Q: What does optB88-vdW give for Hg3Zn5S7Se [P3m1]?
A: The volume is 22.4 Å³ per atom.

Q: What does LDA+U give for the calcium zinc oxide CaZnO2 [R-3m]?
A: The volume is 14.7 Å³ per atom.

As measured, unstrained GaAs (F-43m) has a volume of 22.59 Å³/atom (diffraction).
Q: What does GFN1-xTB (tight binding) give for SC16 GaAs [Pa-3] (+1% uniaxial strain along [001])?
A: The volume is 22.2 Å³ per atom.

Task: estimate the DFT (r2SCAN) result for TaTiMn4 [F-43m] (remark: doubtful).
Answer: volume 13.3 Å³ per atom